First-principles data

With HSE06 hybrid DFT, we obtain for orthorhombic Ru5Zn2Se10S2 (Pca2_1, No. 29) a theoretical min. direct gap of 1.23 eV.
Calculations on trigonal mercury palladium vanadium selenide (Hg2Pd3VSe6) (P-3m1, No. 164) with r2SCAN meta-GGA yield a ΔHf of -0.5 eV/atom.
Calculations on Mn3PN4 (P-43m) with r2SCAN meta-GGA yield a total magnetic moment per atom of 0.5 μB per atom.
Calculations on monoclinic scandium niobium oxide (ScNbO4) (Pc, No. 7) with r2SCAN meta-GGA yield a crystallographic density Dx of 5.07 g/cm3 and a cohesion energy of 6.97 eV/atom.
Calculations on Co2NbGa (Fm-3m) with r2SCAN+rVV10 yield a crystallographic density Dx of 9.04 g/cm3, an energy relative to the most stable decomposition products of -119 meV/atom, a cohesion energy of 5.30 eV/atom and a total density of states (TDOS) at EF of 0.20 per eV per atom.
With HSE06 hybrid DFT, we obtain for orthorhombic ordered Ba0.5Sr0.5HfO3 (Imm2, No. 44) a theoretical band gap of 5.5 eV.
With r2SCAN meta-GGA, we obtain for tetragonal Sr-Cd-In compound SrCd2In2 (I4/mmm, No. 139) a total magnetic moment per atom of 0.0 μB per atom.
With DFT (PBE), we obtain for hexagonal Ni6Si2B (P-62m, No. 189) a modulus of elasticity in shear of 77 GPa and an E of 206 GPa.
With r2SCAN+U, we obtain for monoclinic silver iron fluoride (AgFeF5) (C2/c, No. 15) a crystallographic density Dx of 4.35 g/cm3 and an energy relative to the most stable decomposition products of 19 meV/atom.
In the lab, BeO (P63mc) shows a bulk modulus of 224.4 GPa. Calculations on orthorhombic beryllium oxide (BeO) (Pbam, No. 55) with r2SCAN meta-GGA yield an incompressibility of 217 GPa.
With r2SCAN+D4, we obtain for monoclinic Te11Cl2 (C2, No. 5) a mean atomic volume of 34 A^3/atom.
With r2SCAN+U, with Eu²⁺ and U = 5 eV, we obtain for monoclinic Eu2BS3Br (Cc, No. 9) a lowest empty 4f level in r2SCAN+U of 9.9 eV and a top of the occupied 4f states (r2SCAN+U) of -0.4 eV.